Calculated properties

calcite CaCO3 [R-3c, No. 167], +1.6% biaxial strain in the (0001) plane by PET-OMat-S (machine-learned potential) => strain energy 2.715 meV atom⁻¹, average in-plane stress (tensile positive) 2.081 GPa
orthorhombic PbSnSSe [Pmm2, No. 25], -2.25% biaxial strain in the (001) plane by PET-OMat-S (machine-learned potential) => strain energy 6.816 meV atom⁻¹, average in-plane stress (tensile positive) -1.821 GPa
hexagonal Ba2H3NO6 [P-62m, No. 189] by r2SCAN => formation energy from the elements -1.67 eV per atom
trigonal Se [P3221] by r²SCAN+rVV10 => cell volume per atom 26.8 Å³ per atom [experimental value: volume 27.10 Å³/atom (diffraction)]
monoclinic ordered Mg0.75Zn0.25O [C2/m, No. 12], +1% biaxial strain in the (001) plane by PET-OMat-S (machine-learned potential) => strain energy 1.728 meV atom⁻¹, average in-plane stress (tensile positive) 2.784 GPa
Ru3Co [Imm2], -1.5% uniaxial strain along [010] by PBEsol => cell volume per atom 12.5 Å³ per atom
PbSiP2 [R3m] by optB88-vdW => cell volume per atom 27.3 Å³ per atom
cubic calcium tin oxide (Ca6SnO8) [Fm-3m, No. 225] by PBE => cell volume per atom 14.7 Å³ per atom
InGaN2 [Pmn21] by PBE => calculated minimum direct band gap 0.592 eV [experimental value: In0.5Ga0.5N (alloy, wurtzite, P63mc): band gap 1.75 eV (film, 295 K, optical absorption)]
hexagonal MoRe3 intermetallic [P-6m2, No. 187] by LDA (remark: doubtful: it includes the strain energy of another functional's geometry) => total-energy difference E − E_Pmm2 -5.56 meV atom⁻¹
cubic tungsten oxide (WO3) [Pm-3m, No. 221], +2% biaxial strain in the (001) plane by PBE => cell volume per atom 14.5 Å³ per atom [experimental value: unstrained WO3 (P21/c): volume 13.24 Å³/atom (diffraction)]
tetragonal MnWAl2 intermetallic [P4/mmm, No. 123] by PBE => D(E) averaged from about 0.2 eV below to about 0.2 eV above EF 0.626 states/eV per atom, ⟨vF⟩ 3.578 10⁵ m/s, spin polarisation near the Fermi level -4.72 %, maximum spin magnetic moment on a single atom 2.576 μB
tetragonal cobalt nickel silicide (CoNi2Si6) [I4/mmm, No. 139], -1% uniaxial strain along [100] by r2SCAN => D(E) averaged from about 0.2 eV below to about 0.2 eV above EF 0.140 states/eV per atom
hcp Cu [P63/mmc] by RPBE => D(E) averaged from about 0.2 eV below to about 0.2 eV above EF 0.320 states/eV per atom, ⟨vF⟩ 9.602 10⁵ m/s
orthorhombic BVO4 [Cmmm, No. 65] by PBE+U => harmonic mean of the directional hole effective masses 2.730 mₑ
rhombohedral NbSiC2 [R3m, No. 160] by PBEsol => D(E) averaged from about 0.2 eV below to about 0.2 eV above EF 0.465 states/eV per atom, ⟨vF⟩ 3.355 10⁵ m/s
tetragonal barium aluminum zirconium oxide (BaAl2ZrO6) [I-42m, No. 121] by PBEsol => lattice constant a 5.310 angstrom, length of lattice vector c 7.612 angstrom, crystallographic density Dx 5.858 g/cm^3, average nearest-neighbor distance 2.019 angstrom
tetragonal ordered Zr0.5Ti0.5O2 [I-4m2, No. 119], -1.5% uniaxial strain along [001] by rigid-ion Morse (force field) => strain energy 1.758 meV atom⁻¹, uniaxial stress σ (positive in tension) -2.925 GPa
trigonal Sn2GeSe6 [P-31m, No. 162] by r²SCAN0 => calculated band gap Eg 1.96 eV
triclinic LiBH8O7 [P-1, No. 2] by MACE-MPA-0+D3(BJ) (machine-learned potential) => lowest Γ-point phonon frequency excluding acoustic modes (imaginary reported as negative) 89.92 cm^-1
orthorhombic ordered In0.5Ga0.5Sb [Pmc21, No. 26] by PET-OMat-S+D3(BJ) (machine-learned potential) => lowest Γ-point phonon frequency excluding acoustic modes (imaginary reported as negative) 25.97 cm^-1
tetragonal lanthanum lead sulfide (La2PbS4) [I-42d, No. 122], -2.4% biaxial strain in the (110) plane by PBEsol => harmonic mean of the directional hole effective masses 0.770 mₑ, strain energy 10.12 meV atom⁻¹, average in-plane stress (tensile positive) -2.873 GPa
tetragonal potassium sodium tantalum oxide (KNaTa2O6) [P4/mmm, No. 123] by PW91 (remark: doubtful) => harmonic mean of the directional hole effective masses 1.607 mₑ
tetragonal GeHgSTe [P4/mmm, No. 123] by PBEsol => bulk modulus K 65 GPa